Calculations on tetragonal Sr$_{2}$ZnSn$_{2}$OS$_{6}$ [No. 113] with B3LYP yield a mean atomic volume of 26 Å3/atom. Calculations on orthorhombic GeS [Pnma] with r2SCAN0 yield a mean atomic volume of 22 Å3/atom. In experiments on it, the volume is 20.54 Å³/atom (diffraction). With RPBE, we obtain for C15 ZrV2 [Fd-3m] a longitudinal sound speed c$_{l}$ of 4.67 km/s, a transverse speed of sound of 0.871 km/s and a T$_{Debye}$ of 115 K. In experiments on ZrV2 (Fd-3m), the Debye temperature is 219 K (Laves phase, calorimetric). With r2SCAN, we obtain for monoclinic KEuPSe$_{4}$ [No. 11] a mean atomic volume of 30 Å3/atom. As measured, it has a volume of 29.30 Å³/atom (173 K, diffraction). Calculations on pyrite-type manganese disulphide with r2SCANh yield a μ$_{spin}$(Mn) of 4.39 μ_B. In the lab, it shows an ordered moment of 5 μB (pyrite, for Mn). Calculations on orthorhombic Ba$_{3}$GeS$_{5}$ [No. 62] (on the r2SCAN+rVV10 structure) with HSE06 yield a computed E$_{gap}$ of 3.2 eV. Experiment gives it a band gap of 3.0 eV (orthorhombic, single crystal). Calculations on zircon-type terbium orthovanadate with LDA (remark: 4f levels left out) yield a computed minimum direct energy gap of 2.93 eV. With r2SCAN, we obtain for rhombohedral K$_{3}$B$_{6}$O$_{10}$Br [No. 160] a cell parameter a of 10.114 angstrom and a lattice parameter c of 8.859 angstrom. Experiment gives it a = 10.115, c = 8.859 Å (single crystal). With vdW-DF-cx, we obtain for magnesium aluminium oxide spinel a mean atomic volume of 10 Å3/atom. Experimentally, MgAl2O4 (Fd-3m) has a volume of 9.87 Å³/atom (diffraction). With r2SCAN+D3, we obtain for antifluorite disodium sulfide [No. 225] a formation energy per atom of -1.3 eV/atom. In the lab, Na2S (Fm-3m) shows a formation enthalpy of -372 kJ/mol (cubic, 298 K). With r2SCAN, we obtain for monoclinic Na$_{2}$ZnGe$_{2}$S$_{6}$ [No. 9] a cell parameter a of 7.296 angstrom, a b of 12.377 angstrom, a lattice parameter c of 11.535 angstrom and a ∠(a, c) of 100.56 deg. With PBE, we obtain for half-Heusler LaPdBi a formation energy per atom of -1.0 eV/atom. With PET-OMATPES (a learned potential that was trained on r2SCAN), at its own relaxed structure and not DFT's, we obtain for tetragonal diplatinum silicide [No. 139] a formation energy per atom of -0.8 eV/atom. As measured, it has a formation enthalpy of -213 kJ/mol (298 K). With BEEF-vdW, we obtain for C15 CaAl2 [Fd-3m] an elastic constant C$_{33}$ of 115 GPa, an elastic constant C$_{44}$ of 41.8 GPa and an elastic constant C$_{66}$ of 41.8 GPa. Calculations on half-Heusler DyNiSb with vdW-DF-cx yield a cell parameter a of 6.269 angstrom. In the lab, DyNiSb (F-43m) shows a = 6.298 Å (MgAgAs type (half-Heusler)). With HSE06, we obtain for hexagonal Lu$_{5}$Ge$_{3}$ [No. 193] a mean atomic volume of 23 Å3/atom.